Simulation summary

| compound | symmetry | case | functional | remark | result | measured |
|---|---|---|---|---|---|---|
| hexagonal ZrSiC$_2$ | P6$_3$mc | - | PBEsol | - | effective mass of electrons 0.45 m0 | - |
| Cd4SSeTe2 | P4/mmm | - | LDA | doubtful | density of states N(E) averaged over approximately E$_F$ ± 0.2 eV 0.301 states/eV per atom | - |
| Cr6Cu2CN | Fm-3m | +2.4% biaxial strain in the (111) plane | r²SCAN | - | density of states N(E) averaged over approximately E$_F$ ± 0.2 eV 1.254 states/eV per atom; energy relative to the unstrained structure 10.97 meV atom⁻¹; mean in-plane stress (negative in compression) 6.957 GPa | - |
| CdZnSSe | P3m1 | +1% biaxial strain in the (0001) plane | GW (G0W0 from LDA) | - | calculated minimum vertical band gap 1.819 eV | Cd0.5Zn0.5S0.5Se0.5 (wurtzite, P63mc): band gap 2.45 eV (film, 300 K, optical transmission) |
| Ag | Fm-3m | - | PBE+SOC | - | atomic volume 18.0 Å3/atom | volume 17.05 Å³/atom (293 K, diffraction) |
| Ta2Mo2O11 | R-3m | +0.75% uniaxial strain along [11-20] | PBE+D3(BJ) | doubtful | harmonic average of the effective mass of holes over crystal directions 2.309 m0 | - |
| 2H-ZnS | - | - | PBE | - | static ε$_r$ 9.2 | ZnS (phase not stated): static permittivity 8.37 (298 K, at 10 kHz) |
| cubic Ru$_3$Si | Fm$\bar{3}$m | lattice fixed to that of Fe$_3$Si | PBE | - | density of states N(E) averaged over approximately E$_F$ ± 0.2 eV 1.350 states/eV per atom; mean Fermi speed 2.492 10⁵ m/s | - |
| rhombohedral Hg$_4$SnSeTe$_4$ | R3m | - | PET-OMAD-S (machine-learned potential) | without LO-TO splitting | maximum zone-center phonon frequency (no LO-TO splitting) 135 cm^-1 | - |
| SmZnSi | P4/nmm | - | PBE | - | a-axis lattice constant 4.225 Å; c 7.065 Å; D$_{calc}$ 6.419 g/cm3; mean nearest-neighbor separation 2.773 Å; smallest first-neighbour distance of silicon 2.613 Å; longest center-to-vertex distance in the Si coordination polyhedron 2.613 Å | - |
| trigonal AlYO$_3$ | P3m1 | - | BLYP | doubtful: it relaxed to a cell whose proportions differ from the given one's by over 8% | harmonic average of the effective mass of holes over crystal directions 1.569 m0 | - |
| ScGaGeSiO7 | P1 | -3% biaxial strain in the (001) plane, other dimensions held | r²SCAN | - | effective mass of electrons 0.52 m0 | - |
| trigonal Co$_7$Cu$_3$ | P3m1 | - | PET-OMat-S (machine-learned potential) | - | ΔH$_f$ 0.08 eV/atom | - |
| hexagonal W$_3$MoS$_8$ | P$\bar{6}$m2 | [1$\bar{1}$00] axis strained uniaxially by +1% | r2SCAN+rVV10 | without LO-TO splitting | maximum zone-center phonon frequency (no LO-TO splitting) 471 cm^-1 | - |
| cubic ThSn$_3$ | Pm$\bar{3}$m | lattice fixed to that of ThRh$_3$ | SevenNet-0 (machine-learned potential) | - | arithmetic mean of the Voigt and Reuss shear moduli 81.37 GPa; Hill Young's modulus E$_H$ 216.5 GPa; C11 241.3 GPa; C12 198.0 GPa; C44 180.3 GPa; Hill-averaged Poisson ratio 0.330 | - |
| cubic TlPbI$_3$ | Pm$\bar{3}$m | - | PBE | - | atomic volume 50.9 Å3/atom | TlPbI3 (Cmcm): volume 40.81 Å³/atom (diffraction) |
| rock-salt RbCl | - | - | r2SCAN+rVV10 | - | B$_0$ 19 GPa | bulk modulus 15.6 GPa (rocksalt, 293 K) |
| VNbS4 | Cmmm | - | PBE | doubtful: it includes the strain energy of another functional's geometry | ΔH$_f$ -0.81 eV/atom | - |
| tetragonal Fe$_2$Co$_3$ | I4/mmm | - | r²SCAN | - | magnetization M 2.24 Bohr magnetons per atom | - |
| NaLiCrO4 | Cmcm | +6.75% shear strain between [001] and [100] | optB88-vdW | - | calculated minimum vertical band gap 2.629 eV | - |
| triclinic In$_4$Al$_2$B$_2$Sb$_3$As$_5$ | P1 | - | LDA | - | atomic volume 24.0 Å3/atom | - |
| monoclinic Cd$_3$Zn$_3$S$_5$Se | Cm | +1% biaxial strain parallel to (001) | PET-OMAD-S (machine-learned potential) | - | atomic volume 22.6 Å3/atom | - |
| trigonal CoGe | P$\bar{3}$m1 | - | PBE | - | magnetization M 0.71 Bohr magnetons per atom | - |
| Fe5Co4Ni | R-3m | +1.5% biaxial strain in the (0001) plane | EAM (force field) | - | energy relative to the unstrained structure 5.903 meV atom⁻¹; mean in-plane stress (negative in compression) 5.386 GPa | - |